DFT results

crystal  space group  functional  remark  theoretical electronic band gap [eV]  expt.
K6Si2O7  No. 14  DD-RSH-CAM  -  7.94  -
YTe7S16  No. 166  HSE06+D3  -  0.00  -
GdS2H  No. 166  HSE06  -  3.58  -
AlGaAsP  No. 24  HSE06  -  2.16  -
TlTc2Zr3  No. 123  r²SCAN  -  0.00  -
SnZr15Ca16O48  No. 2  r2SCAN0  -  6.93  -
SnB2O3F2  No. 157  HSE06  -  5.75  band gap = 5.1 eV (powder, UV-vis reflectance)
Co6Si2B  No. 44  r²SCAN  -  0.00  -
Sr7Ag8BeAs8O32  No. 1  HSE06  -  3.22  -
Ca4N2HBr  No. 166  HSE06  -  3.25  -
InBiS2  No. 14  HSE06  -  0.90  -
Ba16SbP7O24N8  No. 8  r2SCANh  -  4.16  -
Th4Ru7Ge6  Im-3m  HSE06  -  0.00  -
Cd8Sn4Ge4AsP15  P1  r2SCANh  -  1.47  -
Au2MgF8  No. 14  HSE06  -  4.14  -
CdEr2S4 spinel  -  HSE06  4f levels left out  2.09  band gap = 1.8 eV (spinel)